First-principles data

Sc2Hf2Ir3 (R-3m)
functional: r2SCAN meta-GGA
remark: metallic, and in good metals electrons carry most of the heat
bulk/shear modulus ratio: 2.20
speed of sound (longitudinal): 4.49 km/s
v_t: 2.39 km/s
average sound speed v_avg: 2.67 km/s
Debye temperature: 298 K
κ_min: 0.72 W/m-K

triclinic CsIn(HPO4)2 (P-1)
functional: r2SCAN meta-GGA
bulk/shear modulus ratio: 1.98
speed of sound (longitudinal): 4.66 km/s
v_t: 2.56 km/s
average sound speed v_avg: 2.86 km/s
Debye temperature: 360 K
κ_min: 0.98 W/m-K

orthorhombic Cr3O8 (Pnnm)
functional: r2SCAN+U
bulk/shear modulus ratio: 1.14
speed of sound (longitudinal): 4.90 km/s
v_t: 3.11 km/s
average sound speed v_avg: 3.42 km/s
Debye temperature: 424 K
κ_min: 1.1 W/m-K

rhombohedral YAu4In3 (R-3m)
functional: r2SCAN meta-GGA
remark: metallic, and in good metals electrons carry most of the heat
bulk/shear modulus ratio: 7.75
speed of sound (longitudinal): 2.76 km/s
v_t: 0.92 km/s
average sound speed v_avg: 1.04 km/s
Debye temperature: 112 K
κ_min: 0.33 W/m-K

Pd3Ag2S (P4132)
functional: r2SCAN meta-GGA
remark: metallic, and in good metals electrons carry most of the heat
bulk/shear modulus ratio: 5.30
speed of sound (longitudinal): 3.99 km/s
v_t: 1.55 km/s
average sound speed v_avg: 1.76 km/s
Debye temperature: 207 K
κ_min: 0.62 W/m-K
experiment: Debye temperature = 230 K (single crystal, calorimetric, T^3 term of low-temperature heat capacity in 1 T)

CuAlSe2 (R3m)
functional: r2SCAN meta-GGA
bulk/shear modulus ratio: 2.36
speed of sound (longitudinal): 4.56 km/s
v_t: 2.37 km/s
average sound speed v_avg: 2.65 km/s
Debye temperature: 283 K
κ_min: 0.66 W/m-K

tetragonal Ba2ZnS2F2 (P-4m2)
functional: r2SCAN meta-GGA
bulk/shear modulus ratio: 1.91
speed of sound (longitudinal): 4.54 km/s
v_t: 2.52 km/s
average sound speed v_avg: 2.80 km/s
Debye temperature: 300 K
κ_min: 0.69 W/m-K

La8GeP5 (I-4)
functional: r2SCAN+rVV10
remark: metallic, and in good metals electrons carry most of the heat
bulk/shear modulus ratio: 1.98
speed of sound (longitudinal): 4.37 km/s
v_t: 2.40 km/s
average sound speed v_avg: 2.68 km/s
Debye temperature: 268 K
κ_min: 0.58 W/m-K

Ba3GeAs4 (Pnma)
functional: r2SCAN+rVV10
bulk/shear modulus ratio: 1.62
speed of sound (longitudinal): 3.59 km/s
v_t: 2.09 km/s
average sound speed v_avg: 2.32 km/s
Debye temperature: 222 K
κ_min: 0.45 W/m-K

Ba6PtTi5O18 (P3m1)
functional: r2SCAN meta-GGA
bulk/shear modulus ratio: 1.78
speed of sound (longitudinal): 5.97 km/s
v_t: 3.38 km/s
average sound speed v_avg: 3.76 km/s
Debye temperature: 472 K
κ_min: 1.3 W/m-K

ZrMnGe (P4/nmm)
functional: r2SCAN meta-GGA
remark: metallic, and in good metals electrons carry most of the heat
bulk/shear modulus ratio: 1.51
speed of sound (longitudinal): 5.70 km/s
v_t: 3.38 km/s
average sound speed v_avg: 3.74 km/s
Debye temperature: 429 K
κ_min: 1.0 W/m-K

orthorhombic BaAg2Cl6 (Immm)
functional: r2SCAN+rVV10
remark: metallic, and in good metals electrons carry most of the heat
bulk/shear modulus ratio: 3.52
speed of sound (longitudinal): 3.72 km/s
v_t: 1.69 km/s
average sound speed v_avg: 1.91 km/s
Debye temperature: 191 K
κ_min: 0.45 W/m-K

orthorhombic CaPdO3 (Cmcm)
functional: r2SCAN meta-GGA
bulk/shear modulus ratio: 1.95
speed of sound (longitudinal): 6.86 km/s
v_t: 3.78 km/s
average sound speed v_avg: 4.22 km/s
Debye temperature: 561 K
κ_min: 1.6 W/m-K

hexagonal Zr3NiPtAuZn3 (P-6)
functional: r2SCAN meta-GGA
remark: metallic, and in good metals electrons carry most of the heat
bulk/shear modulus ratio: 2.55
speed of sound (longitudinal): 4.73 km/s
v_t: 2.40 km/s
average sound speed v_avg: 2.69 km/s
Debye temperature: 312 K
κ_min: 0.80 W/m-K

Nb2MoRh (P4/mmm)
functional: r2SCAN meta-GGA
remark: metallic, and in good metals electrons carry most of the heat
bulk/shear modulus ratio: 3.06
speed of sound (longitudinal): 5.77 km/s
v_t: 2.75 km/s
average sound speed v_avg: 3.10 km/s
Debye temperature: 364 K
κ_min: 0.98 W/m-K

RuSi2 (Cmce)
functional: r2SCAN meta-GGA
bulk/shear modulus ratio: 1.64
speed of sound (longitudinal): 7.64 km/s
v_t: 4.43 km/s
average sound speed v_avg: 4.92 km/s
Debye temperature: 609 K
κ_min: 1.6 W/m-K